According to HSE06, B1 F4 K1 (I41/amd) has a theoretical bandgap energy of 10.32 eV.
According to HSE06, Lu1 O4 Ta1 (I41/a) has a theoretical bandgap energy of 6.04 eV.
At the HSE06 level, defect chalcopyrite CdGa2Se4 (I-4) shows a theoretical bandgap energy of 2.40 eV. In the lab, it shows a band gap of 2.43 eV (single crystal, photoelectric measurements).
According to r²SCAN+rVV10, Ag1 Lu1 Se2 (P-3m1) has a theoretical bandgap energy of 1.48 eV.
According to r²SCAN, Au2 H2 Mg3 Pd2 (I4/mmm) has a theoretical bandgap energy of 0.00 eV.
At the HSE06 level, Cu2 Se4 W1 (Pma2) shows a theoretical bandgap energy of 1.60 eV.
At the r²SCAN+rVV10 level, BaMo3As3 (P63/m) shows a theoretical bandgap energy of 0.00 eV.
At the HSE06 level, Cl5 Nb1 O1 Rb2 (I4mm) shows a theoretical bandgap energy of 3.28 eV.
According to HSE06, GeSiAs2Se2 (Pnna) has a theoretical bandgap energy of 2.34 eV.
At the DD-RSH-CAM with spin-orbit coupling level, At1 F2 I1 Sr2 (P4mm) shows a theoretical bandgap energy of 4.93 eV.
According to HSE06, CsInTe2 (I4/mcm) has a theoretical bandgap energy of 1.93 eV. In the lab, it shows a band gap of 2.16 eV.
According to r²SCAN+rVV10, C1 Sc1 Tc3 (Pm-3m) has a theoretical bandgap energy of 0.00 eV.
According to HSE06, Ge1 Se4 Sr2 (Ama2) has a theoretical bandgap energy of 2.75 eV. In the lab, Ge1 Se4 Sr2 (Ama2) shows a band gap of 2.0 eV (optical).
At the HSE06 level, NaLiZrF6 (P-31m) shows a theoretical bandgap energy of 9.17 eV.
At the HSE06 level, Li1 P1 Pb1 (P63mc) shows a theoretical bandgap energy of 0.23 eV.
According to G0W0 with spin-orbit coupling, As1 Ca2 O6 Sc1 (R-3) has a theoretical bandgap energy of 6.44 eV.
According to r²SCAN, S1 Sb2 Se2 (P21/m) has a theoretical bandgap energy of 0.63 eV. In experiments on S1 Sb2 Se2 (alloy, Pnma), the band gap is 1.25 eV (nanostructure, optical absorption).
According to r²SCAN, B4 Zr3 (Immm) has a theoretical bandgap energy of 0.00 eV.
According to HSE06, chalcopyrite ZnSnAs2 has a theoretical bandgap energy of 0.76 eV. In experiments on ZnSnAs2 (I-42d), the band gap is 0.65 eV.
At the HSE06 level, Se9 Zn1 (C2) shows a theoretical bandgap energy of 1.83 eV.
At the r²SCAN level, Al2 Na1 (Imma) shows a theoretical bandgap energy of 0.00 eV.
According to HSE06, RaBe3O4 (P-62c) has a theoretical bandgap energy of 5.25 eV.
At the HSE06 level, SrNbVO6 (Cm) shows a theoretical bandgap energy of 3.98 eV.
At the HSE06 level, n = 2 Ruddlesden–Popper Sr3Ti2O7 shows a theoretical bandgap energy of 3.46 eV. Measurements on it find a band gap of 3.2 eV (layered perovskite).